According to r2SCAN+D3(BJ), Cu2ZnSiSe4 (Pmn21) has a computed largest spacing between adjacent energy levels near the Fermi level of 0.998 eV and a computed ε(lowest unoccupied) − ε(highest occupied) of 0.998 eV. Experiment gives it a band gap of 2.2 eV (wurtz-stannite, 300 K, indirect). According to r2SCAN+rVV10, neutral H in an interstitial position in Ca2LaFeO6 (calcium lanthanum iron oxide) (R-3) (40-atom host supercell) (remark: not the ground state) has a computed largest spacing between adjacent energy levels near the Fermi level of 0.627 eV and a computed ε(lowest unoccupied) − ε(highest occupied) of 0.627 eV. According to DFT-PBEsol, Sb substituting for Te (site 3 of 4) in BeZn7Te8 (Amm2) (6.25% Sb) has a computed largest spacing between adjacent energy levels near the Fermi level of 1.266 eV and a computed ε(lowest unoccupied) − ε(highest occupied) of 0.000 eV. At the DFT (LDA) level, a neutral Sb self-interstitial in Al5P3Sb2 (Imm2) (50-atom host supercell) shows a computed largest spacing between adjacent energy levels near the Fermi level of 0.461 eV and a computed ε(lowest unoccupied) − ε(highest occupied) of 0.000 eV. According to DFT-HSE06, Na2LiScCl6 (sodium lithium scandium chloride) (R3) has a computed largest spacing between adjacent energy levels near the Fermi level of 5.619 eV and a computed ε(lowest unoccupied) − ε(highest occupied) of 5.619 eV. According to M08-HX, substitutional Hg on the Cd site in CdZn2Te3 (cadmium zinc telluride) (Cc) (1/6 substitution) has a computed largest spacing between adjacent energy levels near the Fermi level of 4.480 eV and a computed ε(lowest unoccupied) − ε(highest occupied) of 4.480 eV. At the DFT-HSE06 level, copper bismuth oxide (Bi2CuO4) (P4/ncc) (remark: not the ground state) shows a computed largest spacing between adjacent energy levels near the Fermi level of 2.503 eV, a computed ε(lowest unoccupied) − ε(highest occupied) of 2.503 eV and a maximum spin magnetic moment on a single atom of 0.710 μ_B. As measured, it has an optical gap of 1.76 eV (UV-vis absorption edge) and an ordered moment of 0.85 μB (for Cu, by neutron diffraction). According to DD-r2SCANH, a neutral Al antisite on the Sc site (site 2 of 2) in YSc4AlN6 (yttrium scandium aluminum nitride) (C2/m) (36-atom host supercell) (remark: doubtful: the cells may differ in a second way, such as a distortion that only some of them made, so their differences needn't come from the stated change) has a computed largest spacing between adjacent energy levels near the Fermi level of 1.509 eV and a computed ε(lowest unoccupied) − ε(highest occupied) of 1.509 eV. At the PBEsol0 level, a neutral P vacancy (4-fold site) in Na3Ca3InP4 (P63mc) (44-atom cell) (remark: doubtful: differences from other cells or methods may come from unequal k-meshes, smearings or other settings) shows a computed largest spacing between adjacent energy levels near the Fermi level of 1.921 eV. At the DFT (LDA) level, cesium scandium molybdate (CsScMo2O8) (P-3m1) shows a computed largest spacing between adjacent energy levels near the Fermi level of 3.614 eV and a computed ε(lowest unoccupied) − ε(highest occupied) of 3.614 eV. At the DFT-HSE06 level, InAl4PAs4 (Imm2) shows a computed largest spacing between adjacent energy levels near the Fermi level of 1.964 eV and a computed ε(lowest unoccupied) − ε(highest occupied) of 1.964 eV. According to RS-DDH, substitutional Se on the Cu site in SrCu2O2 (strontium copper oxide) (Fddd) (1/12 substitution) (remark: doubtful: the moment doesn't fit the electron count, so bands are partly filled on this k-mesh) has a computed largest spacing between adjacent energy levels near the Fermi level of 1.899 eV, a computed ε(lowest unoccupied) − ε(highest occupied) of 0.000 eV, a total magnetization of the cell of 0.750 μ_B and a maximum spin magnetic moment on a single atom of 0.235 μ_B. Experiment gives SrCu2O2 (I41/amd) a band gap of 3.2 eV (p-type).